{"formula": "triclinic Be2Zn3CdTe6", "sg": "P1", "xc": "HSE06", "energy of formation [eV/atom]": -0.55}
{"formula": "rhombohedral ScAl2Ga2N5", "sg": "R3m", "xc": "mBEEF", "hole mass (harmonic mean over directions) [m_e]": 0.732}
{"formula": "Sr4GeS5", "sg": "I4", "case": "at 1 GPa", "xc": "HSE06", "change in volume [%]": -1.985}
{"formula": "1T-PdSe2", "sg": "P-3m1", "case": "+2.25% shear strain between [0001] and [1-100]", "xc": "LDA", "remark": "without LO-TO splitting", "top optical phonon [cm-1]": 233, "measured": "unstrained PdSe2 (orthorhombic puckered pentagonal layered, Pbca): highest zone-centre phonon = 271.5 cm⁻¹ (300 K, Raman)"}